Computed values

At the r²SCAN+rVV10 level, Al3YSe6 in R-3m, no. 166 (remark: the magnetic order is undecided) shows a maximum atomic magnetic moment μ_max of 0.11 μ_B, a magnetization of 0.02 T and a Fermi-level spin polarization magnitude of 40 %.
According to r²SCAN+U, Mo2LaO6 in C2/m, no. 12 has a maximum atomic magnetic moment μ_max of 1.02 μ_B, a magnetization of 0.00 T and an energetic preference for ferromagnetism over the lowest-lying alternative ordering of -21 meV per magnetic atom.
At the r2SCAN level, Cu3V5Nb2 in P4/nmm, no. 129 shows a maximum atomic magnetic moment μ_max of 1.38 μ_B, a magnetization of 0.00 T, a Fermi-level spin polarization magnitude of 0.00 % and an energetic preference for ferromagnetism over the lowest-lying alternative ordering of -41 meV per magnetic atom.
At the r2SCAN level, CoGe (cobalt monogermanide) in Pnma, no. 62 shows a maximum atomic magnetic moment μ_max of 1.02 μ_B, a magnetization of 0.00 T and an energetic preference for ferromagnetism over the lowest-lying alternative ordering of -54.6 meV per magnetic atom.
At the r2SCAN level, GaCoCr2 in P4mm, no. 99 shows a maximum atomic magnetic moment μ_max of 2.72 μ_B, a magnetization of 0.03 T and a Fermi-level spin polarization magnitude of 48 %. Measurements on GaCoCr2 (phase not stated) find a saturation magnetisation of 0.0528 T (possibly incomplete atomic order).
At the r2SCAN level, VRu2Sb in Fm-3m, no. 225 shows a maximum atomic magnetic moment μ_max of 1.89 μ_B, a magnetization of 0.00 T and an energetic preference for ferromagnetism over the lowest-lying alternative ordering of -36 meV per magnetic atom.
At the r²SCAN+rVV10 level, NiV3Sb5 in P-3m1, no. 164 (remark: the magnetic order is undecided) shows a maximum atomic magnetic moment μ_max of 2.16 μ_B, a magnetization of 0.11 T and a Fermi-level spin polarization magnitude of 31 %.
At the r2SCAN level, Pt2NiFe4 in I4/mmm, no. 139 shows a maximum atomic magnetic moment μ_max of 3.16 μ_B, a magnetization of 1.75 T, a Fermi-level spin polarization magnitude of 57 % and an energetic preference for ferromagnetism over the lowest-lying alternative ordering of 13 meV per magnetic atom.
At the r2SCAN level, UCo5 in R-3m shows a maximum atomic magnetic moment μ_max of 2.15 μ_B, a magnetization of 0.73 T and a Fermi-level spin polarization magnitude of 60 %.
According to r2SCAN, Co3Se4 (tricobalt tetraselenide) in C2/c, no. 15 has a maximum atomic magnetic moment μ_max of 2.08 μ_B, a magnetization of 0.00 T, a Fermi-level spin polarization magnitude of 0.00 % and an energetic preference for ferromagnetism over the lowest-lying alternative ordering of -24 meV per magnetic atom.
At the r2SCAN level, Ga2Cu2O5 in P-1, no. 2 shows a maximum atomic magnetic moment μ_max of 0.63 μ_B, a magnetization of 0.00 T and an energetic preference for ferromagnetism over the lowest-lying alternative ordering of -13 meV per magnetic atom.
According to r2SCAN, Pt2CoMo in P-1, no. 2 (remark: the magnetic order is undecided) has a maximum atomic magnetic moment μ_max of 2.02 μ_B, a magnetization of 0.37 T, a Fermi-level spin polarization magnitude of 15 % and an energetic preference for ferromagnetism over the lowest-lying alternative ordering of 0.0 meV per magnetic atom.
According to r²SCAN+U+rVV10, CsFeI4 (cesium tetraiodoferrate(III)) in Pnma, no. 62 has a maximum atomic magnetic moment μ_max of 3.82 μ_B, a magnetization of 0.00 T and an energetic preference for ferromagnetism over the lowest-lying alternative ordering of -20 meV per magnetic atom.
At the r2SCAN level, NiMnSc6 in P2_1/m, no. 11 shows a maximum atomic magnetic moment μ_max of 3.50 μ_B, a magnetization of 0.01 T, a Fermi-level spin polarization magnitude of 14 % and an energetic preference for ferromagnetism over the lowest-lying alternative ordering of 5 meV per magnetic atom.
According to r2SCAN, ZnFe2GeN4 in I-42m has a maximum atomic magnetic moment μ_max of 3.38 μ_B, a magnetization of 0.00 T and an energetic preference for ferromagnetism over the lowest-lying alternative ordering of -578 meV per magnetic atom.
According to r2SCAN, SrCoN in Cmcm has a maximum atomic magnetic moment μ_max of 1.51 μ_B, a magnetization of 0.00 T and an energetic preference for ferromagnetism over the lowest-lying alternative ordering of -5 meV per magnetic atom.
According to r2SCAN, NiFeAcGe2 in I-4m2, no. 119 has a maximum atomic magnetic moment μ_max of 2.63 μ_B, a magnetization of 0.00 T, a Fermi-level spin polarization magnitude of 0.00 % and an energetic preference for ferromagnetism over the lowest-lying alternative ordering of -27 meV per magnetic atom.
At the r2SCAN level, Al2Mn4MoTa in P4/mmm, no. 123 shows a maximum atomic magnetic moment μ_max of 3.25 μ_B, a magnetization of 1.03 T, a Fermi-level spin polarization magnitude of 10 % and an energetic preference for ferromagnetism over the lowest-lying alternative ordering of 110 meV per magnetic atom.
At the r²SCAN+U level, Mo8Hf3MnO32 in R-3m, no. 166 (remark: the magnetic order is undecided) shows a maximum atomic magnetic moment μ_max of 2.48 μ_B, a magnetization of 0.03 T and an energetic preference for ferromagnetism over the lowest-lying alternative ordering of 0.0 meV per magnetic atom.
At the r²SCAN+U level, CuCrO4 (copper chromate) in C2/c, no. 15 shows a maximum atomic magnetic moment μ_max of 0.70 μ_B, a magnetization of 0.00 T and an energetic preference for ferromagnetism over the lowest-lying alternative ordering of -9 meV per magnetic atom.
According to HSE06, MnLiF4 in P2_1/c, no. 14 has a maximum atomic magnetic moment μ_max of 3.25 μ_B, a magnetization of 0.00 T and an energetic preference for ferromagnetism over the lowest-lying alternative ordering of -3 meV per magnetic atom.
According to HSE06, Lu2Cr7N9 in P-3m1 has a maximum atomic magnetic moment μ_max of 2.51 μ_B, a magnetization of 0.00 T and an energetic preference for ferromagnetism over the lowest-lying alternative ordering of -189 meV per magnetic atom.
At the HSE06 level, Os2BaO6 in P-31m, no. 162 shows a maximum atomic magnetic moment μ_max of 1.33 μ_B, a magnetization of 0.00 T and an energetic preference for ferromagnetism over the lowest-lying alternative ordering of -192 meV per magnetic atom.
At the r²SCAN+rVV10 level, MoMn3As3 in C2/m shows a maximum atomic magnetic moment μ_max of 3.90 μ_B and an energetic preference for ferromagnetism over the lowest-lying alternative ordering of -49.7 meV per magnetic atom.
According to r2SCAN, CaCrAs in P4/nmm has a maximum atomic magnetic moment μ_max of 3.62 μ_B, a magnetization of 0.00 T, a Fermi-level spin polarization magnitude of 0.00 % and an energetic preference for ferromagnetism over the lowest-lying alternative ordering of -535 meV per magnetic atom.
According to r²SCAN+rVV10, CuNi4Se5 in I4/mmm has a maximum atomic magnetic moment μ_max of 0.62 μ_B, a magnetization of 0.00 T, a Fermi-level spin polarization magnitude of 0.00 % and an energetic preference for ferromagnetism over the lowest-lying alternative ordering of -6 meV per magnetic atom.
According to r²SCAN+U, NiFe2O4 (NFO) in Pma2, no. 28 has a maximum atomic magnetic moment μ_max of 3.96 μ_B, a magnetization of 0.00 T and an energetic preference for ferromagnetism over the lowest-lying alternative ordering of -197 meV per magnetic atom. Experimentally, NiFe2O4 (inverse spinel, Fd-3m) has an ordered moment of 4.86 μB (for Fe, tetrahedral A site, neutron diffraction). Experimentally, NiFe2O4 (trevorite, Fd-3m) has a saturation magnetisation of 0.339 T.
According to r2SCAN, FeMnCeB6 in Pbam, no. 55 has a maximum atomic magnetic moment μ_max of 3.47 μ_B, a magnetization of 0.61 T, a Fermi-level spin polarization magnitude of 11 % and an energetic preference for ferromagnetism over the lowest-lying alternative ordering of 22 meV per magnetic atom.
At the r²SCAN+U level, MoLiO3 in Cc, no. 9 (remark: the magnetic order is undecided) shows a maximum atomic magnetic moment μ_max of 0.49 μ_B, a magnetization of 0.00 T and an energetic preference for ferromagnetism over the lowest-lying alternative ordering of 0.0 meV per magnetic atom.
At the r2SCAN level, Ge3MoN4 in R-3m, no. 166 shows a maximum atomic magnetic moment μ_max of 0.56 μ_B, a magnetization of 0.00 T, a Fermi-level spin polarization magnitude of 0.00 % and an energetic preference for ferromagnetism over the lowest-lying alternative ordering of -6 meV per magnetic atom.
At the revTPSS level, Pd3Mn in P6_3/mmc, no. 194 shows a maximum atomic magnetic moment μ_max of 3.90 μ_B, a magnetization of 0.00 T, a Fermi-level spin polarization magnitude of 0.00 % and an energetic preference for ferromagnetism over the lowest-lying alternative ordering of -9 meV per magnetic atom. When Pd3Mn (I4/mmm) is measured, the ordered moment is 4 μB (for Mn, give or take 0.2, by neutron diffraction, on a polycrystal).
According to r2SCAN, InCo3 in Pm-3m, no. 221 has a maximum atomic magnetic moment μ_max of 1.72 μ_B, a magnetization of 1.06 T, a Fermi-level spin polarization magnitude of 17 % and an energetic preference for ferromagnetism over the lowest-lying alternative ordering of 72 meV per magnetic atom.